{"compound": "Cu9Ag(010) surface", "space_group": "C2/m", "system": "film thickness 7.2 Å", "method": "HSE06 hybrid DFT", "work function [eV]": 4.27}
{"compound": "stishovite (silica)", "space_group": "P42/mnm", "system": "hydrogen dopant on an oxygen site, x_H = 6.25%", "method": "r2SCAN meta-GGA", "lattice constant a [Å]": 4.210, "lattice constant c [Å]": 2.689, "mean distance from the doped site to its 3 nearest neighbours [Å]": 1.843, "change in volume per atom [%]": 1.912}
{"compound": "TaCrCa2O6", "space_group": "C2/m", "system": "neutral chromium-on-calcium antisite, 40-site supercell, all Δμ = 0 relative to the elemental phases", "method": "r²SCAN+rVV10", "remark": "not the ground state", "defect formation energy [eV]": 4.52}
{"compound": "InGa2As2Sb", "space_group": "Imm2", "method": "r2SCAN meta-GGA", "energy of formation [eV/atom]": -0.33}
{"compound": "hafnium(IV) nitride(11-20) surface", "space_group": "R-3m", "system": "film thickness 6.8 Å", "method": "GGA-PBEsol", "electron affinity [eV]": 2.54}
{"compound": "Au3PdHf2(110) surface", "space_group": "P4mm", "system": "film thickness 7.4 Å", "method": "HSE06 hybrid DFT", "calculated band gap [eV]": 0.00}
{"compound": "VMg2O4", "space_group": "Fd-3m", "system": "palladium dopant on a vanadium site, 1-in-4 replacement", "method": "PBEsol+SOC", "remark": "doubtful", "density of states within about 0.4 eV of the Fermi level [states/eV per atom]": 0.447, "net spin moment of the cell [μB]": 1.128, "largest spin moment on one atom [μB]": 0.521, "largest orbital moment on one atom, in size [μB]": 0.018}
{"compound": "eta-Sn4Au", "space_group": "Ccce", "lab value": "Sn4Au (Aea2): volume = 24.84 Å³/atom (diffraction)", "method": "CHGNet 0.3.0 (machine-learned potential)", "remark": "doubtful: it relaxed to a cell whose proportions differ from the given one's by over 8%", "volume [Å³/atom]": 27.2}
{"compound": "cesium hexachlorocerate(IV)", "space_group": "Fm-3m", "system": "(111) slab, film thickness 6.1 Å", "method": "r²SCAN+D4", "surface energy [J/m2]": 0.10}
{"compound": "Cs6GaBAs4", "space_group": "C2", "method": "PET-OMat-S (machine-learned potential)", "remark": "doubtful: it relaxed to a cell whose proportions differ from the given one's by over 8%", "transverse speed of sound in a polycrystal [km/s]": 1.077, "elastic Debye temperature [K]": 101.4}
{"compound": "SnInMg2Ba8", "space_group": "I4/mmm", "method": "r2SCAN meta-GGA", "density of states within about 0.4 eV of the Fermi level [states/eV per atom]": 0.908, "energy of mixing from Ba4MgIn and Ba4MgSn in the P4/mmm structure [meV/atom]": -2.672}
{"compound": "Zr3HfS6Se2", "space_group": "Cm", "system": "bismuth dopant on a selenium site (site 1 of 2), x_Bi = 12.5%", "method": "r²SCAN0", "remark": "doubtful", "calculated widest gap near the Fermi level [eV]": 1.142, "calculated gap between filled and empty levels [eV]": 1.142, "net spin moment of the cell [μB]": 1}
{"compound": "TiZr4N5(110) surface", "space_group": "I4/m", "system": "film thickness 20.1 Å", "method": "HSE03", "calculated band gap [eV]": 0.00}
{"compound": "TaNb2VN4", "space_group": "P-6m2", "system": "neutral Nb-on-V antisite, 32-atom cell, from the pure elements", "method": "GGA-PBEsol", "defect formation energy [eV]": -0.19}
{"compound": "AlZr2Sc", "space_group": "P4/mmm", "method": "SevenNet-0 (machine-learned potential)", "remark": "doubtful: it relaxed to a cell whose proportions differ from the given one's by over 8%", "energy of formation [eV/atom]": -0.30}
{"compound": "Sn3Ge4", "space_group": "P-1", "system": "antimony dopant on a tin site (site 3 of 3), 1-in-12 replacement", "method": "r2SCAN meta-GGA", "lattice constant a [Å]": 4.320, "lattice constant b [Å]": 7.443, "lattice constant c [Å]": 12.90, "mean distance from the doped site to its 4 nearest neighbours [Å]": 2.703, "change in volume per atom [%]": 1.063}
{"compound": "SnPb3SSe3", "space_group": "Pmm2", "system": "arsenic dopant on a selenium site (site 2 of 3), 1-in-12 replacement", "method": "r2SCAN meta-GGA", "remark": "doubtful: the cells may differ in a second way, such as a distortion that only some of them made, so their differences needn't come from the stated change", "lattice constant a [Å]": 4.379, "lattice constant b [Å]": 6.060, "lattice constant c [Å]": 8.591, "change in volume per atom [%]": -0.674}
{"compound": "BiAuSrSe3", "space_group": "P21/m", "system": "neutral selenium monovacancy (next to 2 Bi, 2 Se and 3 Sr), 24-site supercell, all Δμ = 0 relative to the elemental phases", "method": "HSE06 hybrid DFT", "remark": "doubtful: it includes the strain energy of another functional's geometry", "defect formation energy [eV]": 2.00}
{"compound": "ReWTaS6", "space_group": "Cm", "method": "rVV10", "lowest optical phonon at the zone centre (negative if imaginary) [cm⁻¹]": 97.88}
{"compound": "ZnBeTeSe", "space_group": "Pmc21", "method": "GGA-PBEsol", "mean distance from Se to its 4 nearest neighbours [Å]": 2.369}
{"compound": "AlPd2Sr", "space_group": "P63/mmc", "method": "GGA-PBEsol", "remark": "without LO-TO splitting", "top optical phonon [cm-1]": 301}
{"compound": "AgPd3S4", "space_group": "P42/m", "system": "boron dopant on a sulfur site, 1-in-16 replacement", "method": "PET-OMAD-S+D3(BJ) (machine-learned potential)", "substitution energy [eV]": 2.63}
{"compound": "In2IrBa(11-20) surface", "space_group": "R3m", "system": "film thickness 4.7 Å", "method": "HSEsol", "remark": "doubtful: it includes the strain energy of another functional's geometry", "surface energy [J/m2]": 0.77}
{"compound": "Al4Mo2Sc", "space_group": "I4/mmm", "method": "HSE06 hybrid DFT", "remark": "doubtful: it includes the strain energy of another functional's geometry", "energy of formation [eV/atom]": -0.42}